* InGaO3 [Pm-3m]: DFT (PBEsol) volume 11 Å³ per atom; vs expt.: InGaO3 (P63/mmc): volume 11.42 Å³/atom (diffraction)
* Ga3B3N4P2 [P3m1, #156]: optB88-vdW calculated band gap 0.0 eV
* PtNi [R-3m, #166]: DFT-LDA formation energy 0.0 eV per atom; vs expt.: PtNi (P4/mmm): formation enthalpy -19 kJ/mol, or -0.096 eV/atom (298 K, calorimetry)
* B4N3Sb [Pmm2, #25]: DFT (PBEsol) density of states within about 0.2 eV of the Fermi level 0.131 states/eV per atom
* KScSn2O6 [Amm2, #38]: SevenNet-l3i5 (machine-learned potential) volume 14 Å³ per atom
* CoNiSi4 [R-3m, #166]: SevenNet-l3i5 (machine-learned potential) formation energy -0.5 eV per atom
* LiO4I [I4_1/a, #88]: PBEsol+D3 (remark: without LO-TO splitting) highest zone-center phonon 707 cm⁻¹
* Cu3HgC [Pm-3m, #221], ε_biax = +1.2% in the (001) plane: MACE-MPA-0 (machine-learned potential) lowest optical phonon at the zone centre (negative if imaginary) 78.74 cm⁻¹
* Ga3PAs2 [I-4m2, #119], at the lattice parameters of Al3PAs2: DFT (PBE) (remark: doubtful) static dielectric constant 15
* NaCl-type ErSb, ε_biax = -2% in the (111) plane: DFT-LDA magnetic moment 1.3 μB per atom
* ordered Al0.5In0.5GaO3 [P-3m1, #164]: SevenNet-0+D3(BJ) (machine-learned potential) shear modulus (Hill average) 65.96 GPa, Young's modulus (Hill average) 176.9 GPa, elastic constant C11 265.6 GPa, elastic constant C12 178.1 GPa, elastic constant C13 123.3 GPa, elastic constant C33 291.0 GPa
* cubic BaFeO3 [Pm-3m, #221]: DFT (PBEsol) magnetic moment 0.7 μB per atom; vs expt.: saturation moment per atom 0.7 μB (cubic perovskite, powder, in a saturating field, magnetisation)
* LiBiO3 [R-3c], +2% biaxial strain in the (0001) plane, other dimensions held: mBJ calculated band gap 1.0 eV; vs expt.: unstrained LiBiO3 (Pccn): band gap 1.63 eV
* Al4SbAs3 [P-43m]: CHGNet 0.3.0+D3(BJ) (machine-learned potential) volume 24 Å³ per atom
* MnPt2CoB2 [Cm, #8], ε_biax = +1.2% in the (001) plane: DFT (PBEsol) magnetic moment 0.7 μB per atom
* NbTaRuCo5 [Pmm2], at 5 GPa: r2SCAN meta-GGA longest distance from Nb to its first shell of neighbours 2.605 Å, change in volume -1.791 %